Na2YBiTeSe3 (Pm) by r2SCAN+D3(BJ)-ATM -> E_f -1.35 eV atom⁻¹
LuY2N3 (Imm2) by MVS -> hole conductivity effective mass (directional harmonic mean) 1.460 m0
Sn3STe2 (Cm) by GGA-PBEsol -> cell volume per atom 28.4 Å³/atom
TiW2N3 (P63mc), on the lattice of TiNb2N3 by TM -> electronic density of states near the Fermi level (within about 0.4 eV) 0.521 states/eV per atom
SnSi3 (C2/m) by HSE -> cell volume per atom 23.3 Å³/atom
Ga5Al2PAs6 (R3m) by PET-OMAD-S+D3(BJ) (machine-learned potential) -> C44 32.59 GPa, Voigt-Reuss-Hill Poisson ratio ν_VRH 0.278, empirical-model Hv 5.713 GPa, longitudinal wave velocity of the polycrystalline aggregate 5.050 km/s, polycrystalline transverse sound velocity 2.800 km/s, ΘD (elastic) 332.9 K
MgZn2SSe2 (I-4m2), +1% (100) biaxial strain by GLLB-SC -> calculated minimum direct band gap 3.257 eV
PdZn5 (P2/m) by HSE -> calculated band gap 0.00 eV
LaRuGeSi2 (Fmm2) by HSE -> electronic density of states near the Fermi level (within about 0.4 eV) 0.298 states/eV per atom
Pt2Pd2Mg (Immm) by r²SCAN -> cell volume per atom 15.2 Å³/atom
Ta2W2Al (I4/mmm) by GGA-PBEsol -> electronic density of states near the Fermi level (within about 0.2 eV) 0.767 states/eV per atom, VRH shear modulus G 89.30 GPa, isotropic Young's modulus in the Voigt–Reuss–Hill (VRH) scheme 236.0 GPa, C11 304.6 GPa, C12 204.3 GPa, C13 156.5 GPa
CsTaO3 (Cmmm) by GGA-PBEsol -> cell volume per atom 14.6 Å³/atom
BaNiO3 (P63mc), -1% (0001) biaxial strain by PET-OMat-S (machine-learned potential) -> cell volume per atom 13.4 Å³/atom; vs expt.: unstrained BaNiO3 (P63mc): volume = 13.20 Å³/atom (diffraction)
FeNiP (P-62m) by MS0 -> electronic density of states near the Fermi level (within about 0.2 eV) 0.403 states/eV per atom, spin polarization around the Fermi energy 14.46 %, maximum local spin moment 1.864 μB
SrCaC2O6 (R-3) by BLYP -> E_f -2.38 eV atom⁻¹
MgIn2 (C2/c) by PET-MAD-S 1.6 (machine-learned potential) (remark: doubtful) -> E_f -0.08 eV atom⁻¹
HgSnAs2 (I-42d) by GGA-PBEsol -> ρ 6.925 g/cm^3, average nearest-neighbor distance 2.634 Å, lattice constant a 6.110 Å, lattice parameter c 12.05 Å, mean bond length between the Hg site and its 4 nearest neighbours 2.634 Å
Ca2PdAu (Amm2) by r²SCAN -> total EPC strength λ 0.153, conduction-electron mean free path at 300 K 21.41 nm
CdZrGeO5 (C2/c) by MACE-MPA-0 (machine-learned potential) -> cell volume per atom 14.8 Å³/atom
CaNi3ZnAl (P2/m), under uniaxial strain of -0.5% in the [100] direction by r2SCAN+rVV10 -> calculated band gap 0.00 eV
CdZn3SeTe3 (Pmm2) by GGA-PBEsol -> calculated minimum direct band gap 0.913 eV
LaNi2In (R-3m) by HSE -> lowest zone-center optical phonon frequency (negative if imaginary) 91.17 cm-1
ZrTi2N (Cmmm) by GGA-PBEsol -> electrical resistivity at 300 K 17.3 μΩ cm
LaAuAl5 (P4/mmm) by PET-OMAD-S (machine-learned potential) (remark: without LO-TO splitting) -> ω_max(Γ) 304 cm-1